DFT results

RS-DDH predicts that YVO4 [Cmcm] has a calculated band gap of 5.64 eV. Experimentally, YVO4 (I41/amd) has a band gap of 3.5 eV.
GGA-PBEsol predicts that BeCdZn₂Te₄ [P4̄m2, no. 115] has a directional harmonic mean hole mass ⟨1/m_h*⟩⁻¹ of 0.220 m₀, a G_VRH of 22.96 GPa, an aggregate Young's modulus Y (VRH) of 59.74 GPa, an elastic constant C11 of 85.22 GPa and an elastic constant C12 of 23.64 GPa.
r²SCAN gives Sr2MnSnO6 [I4/m] (+2.4% biaxial strain in the (001) plane, other dimensions held) a largest local magnetic moment (spin contribution) of 2.667 Bohr magnetons, a strain energy of 16.44 meV per atom and a mean biaxial stress (tension positive) of 8.559 GPa.
r²SCAN gives CrB-type YGe [Cmcm, no. 63] ((001) in-plane biaxial strain of -0.8%) a lowest zone-center optical phonon frequency (negative if imaginary) of 111.7 1/cm.
GGA-PBEsol gives Al₄P₃Bi [R3m, no. 160] (remark: without LO-TO splitting) a highest phonon wavenumber at q = 0 (without LO–TO splitting) of 428 1/cm.
HISS predicts that FeCo₂In₃Ga [C2/m, no. 12] has a DOS within ~0.4 eV of E_F of 0.259 states/eV per atom, a spin polarisation near the Fermi level of -1.81 % and a largest local magnetic moment (spin contribution) of 2.974 Bohr magnetons.
r²SCAN gives LiScCuAl [F4̄3m, no. 216] a volume per atom of 15.0 Å3/atom.
DD-RSH-CAM predicts that BaSnWO₆ [P312, no. 149] (constrained to the BaPtWO₆ lattice) has a calculated band gap of 5.60 eV.
r2SCAN+SOC gives Ti₃MoWAl [I4/mmm, no. 139] a volume per atom of 16.0 Å3/atom.
HISS gives ZrTaS₄ [Cm, no. 8] a calculated band gap of 0.00 eV.
r²SCAN gives ScZrP₂ [I4₁/amd, no. 141] a ρ_ab (phonon-limited, 300 K) of 19.48 micro-ohm cm, a 300 K lattice-scattering resistivity along c of 32.39 micro-ohm cm, a λ of 0.416 and an electronic MFP λ_e (T = 300 K) of 6.823 nm.
DFT-LDA gives ZrVS3Te [P3m1] a formation energy of -1.03 eV per atom.
PET-OMat-S+D3(BJ) (machine-learned potential) gives InBr2I [P-1] (at 2 GPa) a lowest zone-center optical phonon frequency (negative if imaginary) of 38.24 1/cm.
GLLB-SC gives SrCuSeF [P4/nmm, no. 129] (under uniaxial strain of -2% in the [110] direction) a calculated minimum direct energy gap of 2.936 eV. Experimentally, SrCuSeF (P4/nmm) has a band gap of 2.8 eV (film, UV-vis-NIR optical transmission).
r²SCAN predicts that V4SiGe3 [R3] has a theoretical density of 6.708 g/cm3, an average nearest-neighbor distance of 2.430 Å, an a-axis lattice constant of 6.824 Å, a c lattice constant of 8.280 Å, a mean Ge–neighbor distance (13 nearest neighbors) of 2.764 Å and a mean Si–neighbor distance (13 nearest neighbors) of 2.755 Å.
GGA-PBEsol gives B₂Al₂PAs₃ [Cm, no. 8] (remark: doubtful) a low-frequency dielectric constant of 11.8.
HSE06+D3(BJ) predicts that stibnite antimony trisulfide has a calculated band gap of 1.83 eV. When it is measured, the band gap is 1.7 eV (0 K).
r²SCAN gives Be₂Zn₃S₅ [R3m, no. 160] a formation energy of -1.04 eV per atom.
DFT-LDA gives GaAlP2 [I-42d] a volume per atom of 20.0 Å3/atom.
GGA-PBEsol gives LuSeF [P4/nmm, no. 129] (remark: doubtful) a low-frequency dielectric constant of 18.0.
r²SCAN predicts that Ta2PdRu5Si4 [I4/mmm] has a formation energy of -0.53 eV per atom.
GGA-PBEsol gives HfAu₂Al [Fm3̄m, no. 225] a volume per atom of 17.5 Å3/atom.
GGA-PBEsol gives GeC [R-3m] (-1% biaxial strain in the (0001) plane) a volume per atom of 12.0 Å3/atom.
DFT-LDA gives Al₃PAs₂ [I4̄m2, no. 119] ((001) in-plane biaxial strain of +1%) a calculated minimum direct energy gap of 1.748 eV.
GGA-PBEsol gives ordered In₂SnTe₀.₅S₀.₅ [I4̄, no. 82] a volume per atom of 33.1 Å3/atom.
GGA-PBEsol gives Zr2PtCuAl4 [Amm2] a room-temperature resistivity of 48.5 micro-ohm cm.
PET-OMat-S (machine-learned potential) gives BaSr₂In₃Sn₃H₃ [R3, no. 146] a polycrystalline shear wave velocity of 2.002 km s⁻¹ and a Debye temperature from elastic wave velocities of 223.6 K.
MACE-MPA-0 (machine-learned potential) gives SrFe₂C₂ [I4/mmm, no. 139] a G_VRH of 60.16 GPa, an aggregate Young's modulus Y (VRH) of 155.9 GPa, an elastic constant C11 of 276.0 GPa, an elastic constant C12 of 64.81 GPa, an elastic constant C13 of 68.15 GPa and an elastic constant C33 of 203.0 GPa.
HSE03 predicts that Ba₃Ca₃Bi₂SbH₃ [R32, no. 155] has a volume per atom of 29.2 Å3/atom.
GGA-PBEsol predicts that barium peroxide [Cmcm, no. 63] (under uniaxial strain of -2.4% in the [010] direction) has a c lattice constant of 5.162 Å, a theoretical density of 4.759 g/cm3, an average nearest-neighbor distance of 1.851 Å, a shortest O nearest-neighbour distance of 1.474 Å and a distance from oxygen to the furthest atom in its first coordination sphere of 1.474 Å. In the lab, unstrained BaO2 (tetragonal, I4/mmm) shows a density of 5.43 g/cm³.
rVV10 predicts that PdTeBr₂ [P2₁/m, no. 11] has a volume per atom of 27.0 Å3/atom.
r²SCAN predicts that ordered Ca₃Mg₀.₅Cd₁.₅In [I4mm, no. 107] has a formation energy of -0.40 eV per atom.